1. InBSb2 [R3m, no. 160]: PBEsol cell parameter a 4.076 Å, length of lattice vector c 21.25 Å, ρ_calc 6.013 g/cc, average nearest-neighbor distance 2.421 Å
2. Y3AlN [Pm-3m]: PBEsol ρ_calc 4.857 g/cc, average nearest-neighbor distance 2.556 Å, cell parameter a 4.721 Å, average Al-site bond length (12 nearest neighbors) 3.338 Å
3. ZnAs2 [Pa-3]: PBEsol average volume per atom 19.0 Å3/atom [observed: ZnAs2 (P21/c): volume 23.29 Å³/atom (diffraction)]
4. RbCaVI2Cl4 [C2, no. 5], spins ferromagnetic: B3LYP magnetic moment per atom 0.22 μB/atom
5. intermetallic AgPtCu2 [P2/c, no. 13], +2% biaxial strain in the (001) plane: PET-MAD-S 1.6 (machine-learned potential) strain energy E_s 8.610 meV atom⁻¹, average in-plane stress (σ_xx + σ_yy)/2 (tensile > 0) 4.621 GPa
6. Sb4SSe3Te2 [R3m]: HSE06+D3 calculated energy gap 0.72 eV
7. CO2 [Cmce, no. 64], at 4 GPa: r2SCAN+D4 average volume per atom 11.3 Å3/atom [observed: CO2 (Pa-3) at ambient pressure: volume 14.82 Å³/atom (150 K, diffraction)]
8. intermetallic MgTaRuCu [P42/mmc, no. 131]: PBEsol average volume per atom 14.9 Å3/atom
9. SbGaCl6 [R-3, no. 148]: HSE06 calculated energy gap 2.83 eV
10. intermetallic Cu3Ag [P63/mmc, no. 194]: EAM (force field) bulk elastic modulus 111 GPa
11. magnesium cadmium hafnium nitride MgCd3Hf4N8 [C2, no. 5], on the lattice of MgZn3Hf4N8: HSE06 (remark: doubtful: two programs disagree under PBEsol) calculated energy gap 3.14 eV
12. Fe2As2O7 [P21/c], on the lattice of Fe2P2O7: r2SCAN magnetic moment per atom 0.73 μB/atom
13. CsKH2Br4 [I422, no. 97]: TPSSh calculated min. direct gap 5.463 eV
14. Rb2InGaAs2O [Cm, no. 8], at 4 GPa: PBEsol calculated energy gap 1.12 eV
15. C6H4N2O4 [P21/c, no. 14], at 1.5 GPa: r2SCAN+D3(BJ) electron band mass 2.34 m₀
16. WMoS2Se2 [R3m]: LDA (remark: doubtful: it includes the strain energy of another functional's geometry) formation enthalpy -0.85 eV per atom
17. intermetallic NiAuPd3Ag [P-6m2, no. 187]: HSE06 DOS near E_F (about ±0.2 eV) 0.262 states/eV per atom, spin polarisation in the vicinity of the Fermi level -2.59 %, largest single-site spin moment (m_max) 0.995 Bohr magnetons
18. MgZn3STe3 [Amm2, no. 38], +2% uniaxial strain along [100], other dimensions held: TPSSh calculated min. direct gap 1.283 eV
19. K2NiF4-type Ba2SnO4: rigid-ion Morse (force field) average volume per atom 16.4 Å3/atom [observed: volume 16.17 Å³/atom (diffraction)]
20. scandium lanthanum selenide ScLaSe3 [P21/m, no. 11]: LDA hole conductivity effective mass (directional harmonic mean) 0.339 m₀
21. strontium uranium copper sulfide Sr2UCu2S5 [C2/m, no. 12], +3% uniaxial strain along [001]: LDA largest single-site spin moment (m_max) 1.725 Bohr magnetons
22. ordered ScSi1.5Ge0.5 [Pm, no. 6]: HSE06 DOS near E_F (about ±0.2 eV) 0.307 states/eV per atom
23. rubidium lanthanum sulfide RbLaS2 [R-3m, no. 166]: HSE06 calculated min. direct gap 3.762 eV, hole conductivity effective mass (directional harmonic mean) 0.731 m₀
24. thulium lead silicide Tm3PbSi [Pm-3m, no. 221]: r2SCAN average volume per atom 30.7 Å3/atom